Calculated properties

hafnium titanium vanadium silicide (HfTi2VSi8) (Pm, no. 6) by r2SCAN -> theoretical density 5.288 g/cm3, average nearest-neighbour interatomic distance 2.493 Å, lattice parameter a 7.052 Å, unit-cell edge length b 3.573 Å, cell parameter along the c axis 7.076 Å, lattice parameter β (conventional cell) 104.4 deg
Zn4SnSeTe4 (P4mm, no. 99) by PW91 -> formation energy per atom -0.04 eV atom⁻¹
potassium yttrium niobium oxide (KYNb2O6) (P4/mmm, no. 123) by MACE-MPA-0 (machine-learned potential) -> mean atomic volume 13.2 Å³/atom
LaTaP2I2 (R-3m, no. 166) by r2SCAN (remark: doubtful: it includes the strain energy of another functional's geometry) -> formation energy per atom -0.38 eV atom⁻¹
barium zirconium lead oxide (Ba3ZrPb2O9) (P4/mmm, no. 123) by PBEsol -> theoretical density 7.691 g/cm3, average nearest-neighbour interatomic distance 2.284 Å, lattice parameter a 4.247 Å, cell parameter along the c axis 12.71 Å, Pb-site bond length averaged over the 6 nearest neighbours 2.133 Å
barium indium tantalum oxide (Ba2InTaO6) (P4/mmm, no. 123) by PET-MAD-S 1.6 (machine-learned potential) -> B0 145 GPa
Na6Cl5Br (Cmmm, no. 65), -0.5% (010) biaxial strain by r2SCAN -> me* 0.40 mₑ
Ga5BAs6 (Cm, no. 8) by HSE03 -> theoretical band-gap energy 0.94 eV
WMoS3Se (P3m1, no. 156), +2% (0001) biaxial strain by GFN1-xTB (tight binding) -> me* 0.89 mₑ
barium strontium oxide (BaSr2O3) (P-3m1, no. 164), uniaxially strained by -1% along [0001] by PBEsol (remark: without LO-TO splitting) -> highest phonon wavenumber at q = 0 (without LO–TO splitting) 423 cm^-1
ordered Ge0.75Si0.25 (R-3m, no. 166), +1% (0001) biaxial strain by PBE -> min. optical phonon freq. at Γ (imag. as negative) 53.80 cm^-1
W3Se5S, 2D form, biaxial in-plane strain ε = +1% by PBEsol (remark: doubtful) -> E_vac − E_VBM 5.16 eV
intermetallic Fe2CoNi5 (Pmmm, no. 47), -2.4% (100) biaxial strain by WC -> density of states within about 0.2 eV of the Fermi energy 0.651 states/eV per atom, spin polarisation near the Fermi level -55.98 %, max. atomic spin moment ms 2.720 μ_B
Cd7SSe2Te4 (Cm, no. 8) by SevenNet-0 (machine-learned potential) -> min. optical phonon freq. at Γ (imag. as negative) 21.26 cm^-1
chromium bromide (CrBr3), 2D form by PBE (remark: without LO-TO splitting) -> highest phonon wavenumber at q = 0 (without LO–TO splitting) 294 cm^-1
LiAg2SbI6 (P4/m) by MS2 -> theoretical direct band gap 0.201 eV
ordered Si0.5Ge0.5O2 (P2_1/c, no. 14), +0.75% (001) biaxial strain by rigid-ion Morse (force field) -> mean atomic volume 9.0 Å³/atom
Co2Ni3Cu2 (Cm), -1.6% uniaxial strain along [001] by PBEsol -> total magnetic moment per atom 0.68 Bohr magnetons per atom
SrBaRhO4 (I4mm), +1.2% biaxial strain in the (001) plane by PBE (remark: doubtful) -> density of states within about 0.2 eV of the Fermi energy 0.560 states/eV per atom, spin polarisation near the Fermi level -39.24 %, max. atomic spin moment ms 0.565 μ_B
tantalum vanadium oxide (TaVO5) (C2/m, no. 12) by PBE+U -> mean atomic volume 13.1 Å³/atom [measured: TaVO5 (Pnma): volume 16.19 Å³/atom (diffraction)]
IrNiGeSi (Pmc2_1, no. 26), uniaxially strained by -1.5% along [010] by PBEsol -> mean atomic volume 13.7 Å³/atom
Al3Sb2P (Cmc2_1, no. 36) by HSE06@PBE -> theoretical direct band gap 2.004 eV
BaNiO3-type BaTiS3, cell parameters taken from BaZrS3 by LDA -> theoretical band-gap energy 0.00 eV [measured: unstrained BaTiS3 (P63/mmc): band gap 0.27 eV (lowest infrared absorption edge)]
CdIn2GeO6 (P-6m2, no. 187) by SevenNet-l3i5 (machine-learned potential) -> formation energy per atom -1.31 eV atom⁻¹
Nb3Cr2Ga11Al2 (Cmmm) by PBE -> total magnetic moment per atom 0.00 Bohr magnetons per atom
Gd6Pd13Zn4 (Im-3m) by PBE+U -> formation energy per atom -0.80 eV atom⁻¹
loellingite FeAs2 by PBE -> theoretical band-gap energy 0.28 eV [measured: band gap 0.2 eV (marcasite/loellingite type, 300 to 550 K, thermal gap, from slope Eg/2kT, resistivity vs temperature)]
niobium vanadium nitride (NbVN2) (P-6, no. 174) by r2SCAN -> density of states within about 0.4 eV of the Fermi energy 0.141 states/eV per atom
h-BN, P = 6 GPa by PBE0 -> theoretical band-gap energy 4.91 eV [measured: BN (hexagonal, P63/mmc) at ambient pressure: band gap 6.4 eV (approximate)]
FeSbAs (Pmn2_1, no. 31), +0.5% (001) biaxial strain by PET-OMAD-S (machine-learned potential) -> min. optical phonon freq. at Γ (imag. as negative) 92.52 cm^-1
δ2-MoN, uniaxially strained by +0.5% along [0001] by PBEsol -> mean atomic volume 9.9 Å³/atom [measured: unstrained MoN (P63mc): volume 10.01 Å³/atom (diffraction)]
intermetallic RhPtAl2 (P4/mmm, no. 123) by RPBE (remark: doubtful: it includes the strain energy of another functional's geometry) -> formation energy per atom -0.94 eV atom⁻¹